Simulation summary

Within PET-OMAD-S (machine-learned potential), Mg3Hf3Ir3In2Ga (Imm2) is found to have a polycrystalline transverse sound velocity of 1.863 km/s and a Debye characteristic temperature from elastic data of 242.7 K.

Within HSE06, C15 NbCo2 (Fd-3m) (+1% biaxial strain in the (001) plane) is found to have a cell volume per atom of 12.4 Å^3/atom. As measured, unstrained NbCo2 (Fd-3m) has a volume of 12.95 Å³/atom (diffraction).

WNbMoAl (P4mm, #99) was studied in PBEsol (remark: without LO-TO splitting), where its ω_max(Γ) equals 327 1/cm.

Rb₃BAs₂ (C2/c, #15) (at a pressure of 3 GPa) was studied in PBEsol0, where its cell volume per atom equals 29.6 Å^3/atom. In experiments on Rb3BAs2 (C2/c) at ambient pressure, the volume is 34.62 Å³/atom (diffraction).

Within r2SCAN, Sn5S4Se (I4/mmm) is found to have a density ρ of 5.310 g/cm3, an average nearest-neighbor distance of 2.872 angstrom, a cell parameter a of 4.138 angstrom, a length of lattice vector c of 29.25 angstrom and a mean Sn-site bond distance (CN = 6) of 2.926 angstrom.

Within r2SCAN, MgLi₂SiTe₄ (I4̄2m, #121) is found to have a calculated band gap of 1.81 eV.

CsRbPb2Br6 (Pmn21) was studied in PBEsol, where its average electron effective mass equals 0.61 m_0.

CdSnAsSb (I2₁2₁2₁, #24) was studied in PET-MAD-S 1.6 (machine-learned potential), where its cell volume per atom equals 31.5 Å^3/atom.

Within AM05, ordered Mg₀.₂Cd₀.₈S₀.₄Se₀.₆ (Imm2, #44) is found to have a mh* (harmonic average over directions) of 0.298 m_0.

Ti₄ZrC₄ (I4/m, #87) was studied in r2SCAN, where its density ρ equals 5.111 g/cm3, its average nearest-neighbor distance equals 2.109 angstrom, its cell parameter a equals 7.066 angstrom, its length of lattice vector c equals 4.305 angstrom and its mean Zr-site bond distance (CN = 4) equals 2.272 angstrom.

InAl₂P₂As (I4̄m2, #119) was studied in evGW@r²SCAN, where its calculated lowest direct bandgap equals 2.598 eV.

Within r²SCAN+D3(BJ), ordered Sr₀.₅Ca₂.₅Ga₂As₄ (C2, #5) is found to have an average electron effective mass of 0.35 m_0.

Within HSE06, ordered In₀.₂Ga₀.₄Al₀.₄As (I4̄m2, #119) (uniaxially strained by +1.5% along [110]) is found to have a cell volume per atom of 24.1 Å^3/atom.

chalcopyrite MgGeP₂ (uniaxially strained by +1.6% along [001]) was studied in r2SCAN, where its cell volume per atom equals 22.2 Å^3/atom.

Within r2SCAN, LuCoH₆ (R3̄m, #166) (remark: without LO-TO splitting) is found to have an ω_max(Γ) of 2081 1/cm.

Within PET-OMat-S (machine-learned potential), PtPdAgAl (P4mm, #99) is found to have an enthalpy of formation of -0.63 eV atom⁻¹.

ordered Mg₀.₂Zn₀.₈Se₀.₂Te₀.₈ (Imm2, #44) (uniaxially strained by -1.2% along [001]) was studied in LDA, where its strain energy per atom equals 0.516 meV atom⁻¹ and its uniaxial stress σ (positive in tension) equals -0.494 GPa.

HfNbTa2C4 (P2/m) was studied in PBEsol, where its cell volume per atom equals 11.2 Å^3/atom.

Lu₂SiS (R3̄m, #166) (with the lattice vectors of Sc₂SiS) was studied in r2SCAN, where its average nearest-neighbor distance equals 2.677 angstrom and its mean Lu-site bond distance (CN = 6) equals 2.678 angstrom.

TiGeO₄ (I4̄m2, #119) ((110) biaxial strain, ε = -1.2%) was studied in HISS, where its calculated band gap equals 4.93 eV.

Within r2SCAN, Sc₆In₄GaSn (I4/mmm, #139) is found to have an enthalpy of formation of -0.56 eV atom⁻¹.

Within LDA, Ni₄In₅Sn₃ (P4̄3m, #215) is found to have an electronic DOS in a window of about ±0.4 eV centered on the Fermi energy of 0.354 states/eV per atom.

Within N12, Ti₂AlRh (P4/mmm, #123) is found to have a single-crystal elastic constant C13 of 124.8 GPa, a single-crystal elastic constant C33 of 185.9 GPa, a single-crystal elastic constant C44 of 88.52 GPa and a Poisson's ratio (Voigt–Reuss–Hill average) of 0.378.

ordered Ga₀.₅Al₀.₅P₀.₇₅Sb₀.₂₅ (R3m, #160) (under +6.75% shear between [0001] and [11̄00]) was studied in RS-DDH, where its calculated band gap equals 0.74 eV.